First-principles data

Task: estimate the DFT (r2SCAN) result for Ba₅CuC₂O₂ (space group Immm, #71) (remark: the magnetic order is undecided).
Answer: total magnetic moment per atom 0.1 Bohr magnetons per atom

Task: estimate the DFT (r2SCAN) result for TiTa3C (space group Pm).
Answer: formation energy per atom -0.4 eV per atom

Task: estimate the DFT (r2SCAN) result for GeO2 (space group Fd-3m).
Answer: mean atomic volume 11 Å³/atom
When GeO2 (P42/mnm) is measured, the volume is 9.23 Å³/atom (diffraction).

Task: estimate the DFT (r2SCAN) result for FeRu₂B (space group P6₃/mmc, #194).
Answer: bulk elastic modulus 254 GPa

Task: estimate the DFT (r2SCAN) result for BaSr₆Ta₄V₂O₂₁ (space group C2, #5).
Answer: mean atomic volume 13 Å³/atom

Q: What does DFT (r2SCAN) give for a (1 1 1)-oriented surface of V₂Co₃RhGa₂ (space group Pn3̄m, #224)?
A: The γ_surf is 2.5 J m-2.

Task: estimate the DFT (r2SCAN) result for BaLaYHfO₆ (space group P2₁, #4).
Answer: bulk elastic modulus 150 GPa

Task: estimate the DFT (r2SCAN) result for AgAl₃O₅ (space group P3̄m1, #164).
Answer: total magnetic moment per atom 0.0 Bohr magnetons per atom

Task: estimate the r2SCAN+rVV10 result for Sr5Bi6NiO12Br6 (space group Amm2).
Answer: density ρ 6.62 g/cm^3, decomposition energy (negative if stable) 31 meV per atom and cohesive energy of the solid 4.43 eV per atom

Task: estimate the DFT (r2SCAN) result for the (331) surface of ScPdAuGa (space group F-43m).
Answer: γ_surf 1.2 J m-2

Q: What does DFT (r2SCAN) give for V₂O₅ (space group C2/m, #12) (element: Li)?
A: The Li insertion capacity is 72 mAh/g.

Q: What does DFT (r2SCAN) give for Na₂Mn₂S₃ (space group C2/c, #15)?
A: The density ρ is 2.83 g/cm^3, the decomposition energy (negative if stable) is -22 meV per atom and the cohesive energy of the solid is 3.74 eV per atom.

Task: estimate the r2SCAN+rVV10 result for PbWS4 (space group I41/a) (remark: the crystal is unstable).
Answer: energy released on O₂ uptake 5.14 eV per molecule

Task: estimate the r2SCAN+U result for MnGaO₂(BO₃) (space group P2₁/c, #14).
Answer: mean atomic volume 9 Å³/atom

Q: What does DFT (HSE06) give for NiGeO3 (space group R-3)?
A: The Eg (HSE06 starting point for G₀W₀) is 4.75 eV.

Task: estimate the hybrid DFT (HSE06) result for SiTeI2 (space group Pna21).
Answer: calculated band gap 3.1 eV

Task: estimate the DFT (r2SCAN) result for Zr₃GeO₈ (space group I4̄2m, #121).
Answer: mean atomic volume 11 Å³/atom
Measurements on Zr3GeO8 (I-42m) find a volume of 10.91 Å³/atom (diffraction).

Q: What does PBEsol+DMFT at 600 K give for AlVBO₄ (space group Pnma, #62) (double counting: following, bands: pbesol, kelvin: 600)?
A: The magnetic-ion character at the poorer band edge in DMFT, set to 0 if gapless or if a wide band determines the gap is 87 %.

Task: estimate the DFT (r2SCAN) result for CaTiC (space group P4/nmm).
Answer: formation energy per atom -0.6 eV per atom

Q: What does a study of an altermagnet's splitting in HSE06 (with r2SCAN's k-mesh correction) give for CuHgFeS₃ (space group C2, #5) (remark: from a coarse k-mesh)?
A: The average altermagnetic spin splitting (HSE06) is 0.036 eV.

Q: What does r2SCAN+U give for Fe₂Sc₂OF₁₀ (space group Fmmm, #69)?
A: The mean atomic volume is 16 Å³/atom.

Q: What does r2SCAN+U give for MnGeBO5 (space group Pnma)?
A: The total magnetic moment per atom is 0.0 Bohr magnetons per atom.

Q: What does r2SCAN+U give for Li₁₀Fe₆V(PO₄)₈ (space group P1, #1)?
A: The formation energy per atom is -2.4 eV per atom.

Q: What does DFT (r2SCAN) give for Al₂BN₃ (space group P2₁, #4) (no spin)?
A: The mean atomic volume is 10 Å³/atom.